At the PET-OMAD-S (machine-learned potential) level, IrSbS [Pca21] shows a mean atomic volume of 18.3 Å³ per atom. In experiments on it, the volume is 18.23 Å³/atom (diffraction). At the hybrid DFT (HSE06) level, a thin (100)-oriented layer of Ca2MgPt2 (~9 Å thick) shows a calculated band gap of 0.00 eV. According to DFT-PBEsol, orthorhombic ScAuSnS4 [No. 74] has a Debye characteristic temperature from elastic data of 249.9 K. According to DFT (r2SCAN), monoclinic Ti2ZnO [No. 11] has a density of states within about 0.4 eV of the Fermi energy of 0.645 states/eV per atom. According to hybrid DFT (HSE06), rutile GeO2 [P42/mnm] has a calculated largest eigenvalue gap in the neighborhood of the Fermi level of 3.698 eV and a calculated ε(lowest unoccupied) − ε(highest occupied) of 3.698 eV. When GeO2 (P42/mnm) is measured, the optical gap is 5.35 eV (rutile, direct-allowed transition). At the DFT (r2SCAN) level, tetragonal Co4Cu5 [No. 139] shows a density of states within about 0.4 eV of the Fermi energy of 0.711 states/eV per atom, an electron spin polarization in an energy window around EF of -62.35 % and a maximum atom-resolved spin moment of 1.911 Bohr magnetons. At the hybrid DFT (HSE06) level, the (11-20) surface of SrMgIrO6 [P312] (5.2 Å film) shows an electron work function of 6.51 eV. According to AM05, Mo_Ta in tetragonal HfTaAg [No. 129] (1/8 substitution) has a density of states within about 0.4 eV of the Fermi energy of 0.793 states/eV per atom. At the DFT (r2SCAN) level, the tetragonal Nb4W5 (100) surface [No. 139] (slab thickness = 14.4 Å) shows a specific surface energy of 3.78 J m⁻². At the DFT (r2SCAN) level, the orthorhombic Zr2Sn (001) surface [No. 62] (slab thickness = 9.1 Å) shows a nearest-neighbor distance averaged over all atoms of 2.971 angstrom, a slab thickness between the outermost nuclei of 7.608 angstrom and a shortest interatomic distance d_min of 2.917 angstrom. According to r2SCAN+D3(BJ), a freestanding sheet of orthorhombic BaSeS [No. 63] (thickness 1 layer) has an ionization potential (IP) of 4.98 eV. At the hybrid DFT (HSE06) level, the (11-20) surface of LaY2ScIn4 [R-3m] (13.1 Å film) shows a density of states within about 0.2 eV of the Fermi energy of 0.595 states/eV per atom. According to DFT (r2SCAN), Sn substituting for Al (site 2 of 2) in Ti4CuAl3 [P4/mmm] (1 in 12) has a substitution energy E_sub of 0.29 eV. At the hybrid DFT (HSE06) level, the orthorhombic Hf3NiGe2 (100) surface [No. 62] (slab thickness = 10.6 Å) shows a density of states within about 0.2 eV of the Fermi energy of 0.375 states/eV per atom. According to hybrid DFT (HSE06), vanadium incorporated on the Nb sublattice (site 2 of 2) in orthorhombic NbIr [No. 51] (1/12 substitution) has a density of states within about 0.4 eV of the Fermi energy of 0.658 states/eV per atom. At the hybrid DFT (HSE06) level, P_Cu in T′-La2CuO4 [No. 139] (1/5 substitution) shows a density of states within about 0.4 eV of the Fermi energy of 0.081 states/eV per atom. At the DFT (r2SCAN) level, the tetragonal SrAu2ZnSn (100) surface [No. 119] (slab thickness = 6.6 Å) shows a specific surface energy of 0.81 J m⁻². At the r2SCAN+SOC level, Bi substituting for Sb in CsNaCd2Sb2 [P-3m1] (1 in 8) shows a density of states within about 0.4 eV of the Fermi energy of 0.069 states/eV per atom. According to r2SCAN+rVV10, BaIrNiAs2 [I-4m2] has a mean atomic volume of 20.5 Å³ per atom. According to hybrid DFT (HSE06), the trigonal Cd3HgS2Te2 (11-20) surface [No. 156] (slab thickness = 8.7 Å) has a calculated band gap of 2.07 eV. According to hybrid DFT (HSE06), the (10-11) surface of Co2CuSn4 [R-3m] (3.5 Å film) (remark: doubtful) has a density of states within about 0.2 eV of the Fermi energy of 0.577 states/eV per atom. At the hybrid DFT (HSE06) level, the (010) surface of Ba3Sc2Bi4 [C2/m] (9.9 Å film) shows an electron affinity of 3.01 eV. At the hybrid DFT (HSE06) level, the antifluorite Mg2Ge (110) surface (slab thickness = 13.5 Å) shows an ionization potential (IP) of 4.06 eV. According to hybrid DFT (HSE06), Co substituting for Ir in Y4IrIn [F-43m] (1 in 4) has a substitution energy E_sub of 2.61 eV.